crystal  space group  functional  result  lab value
TiCu4In  F-43m  r2SCAN  electrons per atom (filled shells, In 5p) 3.0; band centre from the Fermi level (filled shells, In 5p) -3.56 eV  -
BaVAs₂O₈  #14  r2SCAN+U  gap slope with pressure 8.3 meV/GPa; computed gap slope with log volume -0.38 eV; computed least direct gap slope with log volume -0.39 eV; log moment slope with log volume 0.03; hydrostatic bulk modulus 46.0 GPa  -
BaPd₂Ge₃  #63  r2SCAN  unscreened plasma energy of free electrons 3.32 eV; least unscreened plasma energy over polarisations 3.11 eV; lowest plasmon 12.61 eV; plasmonic quality −ε1/ε2 at 633 nm 0.30; sunlight absorbed by an opaque piece 40 %; daylight through a 10 nm film 35 %  -
Ba₈Y₃Pt₄O₁₈  #221  r2SCAN  computed band gap with spin-orbit coupling 0.00 eV  -
Ca3PbS4  Pmmm  r2SCAN  volume 24.1 Å³ per atom  -
thallium sesquioxide  #206  r2SCAN  volume 14.9 Å³ per atom  volume 14.62 Å³/atom (diffraction)
ordered Mg₇In₀.₅Ga₀.₅  #123  r2SCAN  states at the Fermi level 0.40 per eV per atom  -
Ba2CeTiO6  C2/m  r2SCAN  distance to the next conduction band 0.15 eV; hole mass 2.6 m_e; hole density of states mass 15 m_e; effective density of valence states at 300 K 1.4e+21 per cm³; distance to the next valence band 0.00 eV  -
Sr₂NiAuAs₂  #187  r2SCAN  net magnetic moment 0.00 μB per atom  -
MgZnBr4  C2/m  r2SCAN+rVV10  hole mass (along b) 0.87 m_e; hole mass (at 6° from c) 2.5 m_e; hole mass (at 6° from the normal to the bc plane) 4.0 m_e  -
Nb₅B₂Sb  #140  r2SCAN  field gradient Vzz (B) 0.75 ×10²¹ V/m²; field gradient's asymmetry (B) 0.00; quadrupole coupling size (B) 0.740 MHz; highest NQR line (B) 0.370 MHz; field gradient Vzz (Sb) 8.42 ×10²¹ V/m²; field gradient's asymmetry (Sb) 0.00  -
ScTiCo  #189  r2SCAN  reflectance (450 nm) 58 %; reflectance (550 nm) 51 %; reflectance (633 nm) 49 %; reflectance (650 nm) 49 %  -
Ce₂Mo₂C₃  #12  r2SCAN  elastic constant (C44) 93.7 GPa; elastic constant (C55) 99.5 GPa; elastic constant (C66) 97.0 GPa; elastic constant (C15) 15.1 GPa; elastic constant (C25) -8.1 GPa; elastic constant (C35) 22.9 GPa  -
Fe4Rh  I4/mmm  r2SCAN  colour CIELAB (L*) 79; colour CIELAB (a*) -3; colour CIELAB (b*) 1; colour CIELAB (C*) 3  -
Sc₂ZnGa₃  #69  r2SCAN  formation energy -0.61 eV per atom  -
FeCu3  P4/mmm  r2SCAN  absorption of a small sphere in water (400 to 700 nm) 19 μm²/μm³; absorption of a small sphere in water (700 to 1350 nm) 3.8 μm²/μm³  -
Th₄PdPt₃  #25  r2SCAN  formation energy -1.17 eV per atom  -
PtAu₁₅  #187  r2SCAN  width of hyperbolic range 0.00 eV; mean interband ε2 from 800 to 2500 nm 14  -
SrRh₂Cu₃  #63  r2SCAN  electrons per atom (filled shells, Rh 4d) 8.5; band centre from the Fermi level (filled shells, Rh 4d) -2.49 eV; electrons per atom (filled shells, Cu 3d) 9.8; band centre from the Fermi level (filled shells, Cu 3d) -2.81 eV  -
TiTa₂S₄  #12  r2SCAN  sizes of spin moments (with spin-orbit coupling, Ti) 0.89 μB  -
Tl₂NiMn₂O₆  #148  r2SCAN+U+rVV10  field gradient Vzz (Tl) -19.6 ×10²¹ V/m²; field gradient's asymmetry (Tl) 0.00; field gradient Vzz (Ni) 0.98 ×10²¹ V/m²; field gradient's asymmetry (Ni) 0.00; quadrupole coupling size (Ni) 3.83 MHz; highest NQR line (Ni) 1.92 MHz  -
KSi2O4(OH)  C2/m  r2SCAN+SOC  valence spin splitting 0.00 meV; valence spin splitting coefficient α 0.00 eV Å; conduction spin splitting 0.00 meV; conduction spin splitting coefficient α 0.00 eV Å  -
yttrium polyphosphate  #9  r2SCAN  elastic constant (C44) 31.4 GPa; elastic constant (C55) 25.9 GPa; elastic constant (C66) 35.6 GPa; elastic constant (C15) -17.7 GPa; elastic constant (C25) -2.3 GPa; elastic constant (C35) -2.9 GPa  -
Sr2MgIr2  C2/c  r2SCAN  mean Bader basin volume (Sr) 19.7 Å³; mean Bader basin volume (Mg) 8.8 Å³; mean Bader basin volume (Ir) 36.6 Å³  -